Calculated properties

PET-OMAD-S (machine-learned potential) predicts that TaHf5CN5 (P3m1) has a mean atomic volume of 11 Å^3/atom.
PW91 predicts that fluorite-type PtSn2 has a mean atomic volume of 23 Å^3/atom. In the lab, PtSn2 (Fm-3m) shows a volume of 22.25 Å³/atom (diffraction).
PBEsol predicts that chalcopyrite AgGaS2 (No. 122) has a mean atomic volume of 21 Å^3/atom. When AgGaS2 (I-42d) is measured, the volume is 21.15 Å³/atom (diffraction).
PBEsol predicts that GeScGaSe4 (I-4m2) has a mean atomic volume of 22 Å^3/atom.